Calculated properties

AgCuSrGeS₃Se (space group P1) was studied in PBEsol (remark: doubtful), where its mean electronic relative permittivity equals 9.086 and its long-wavelength refractive index (mean over directions) equals 3.014.
delafossite AgAlO2 (space group R-3m) (-1.6% biaxial strain in the (0001) plane) was studied in PBEsol (remark: without LO-TO splitting), where its highest zone-center phonon equals 707 cm-1. When unstrained AgAlO2 (3-layer polytype, R-3m) is measured, the highest zone-centre phonon is 711 cm⁻¹ (powder, Raman).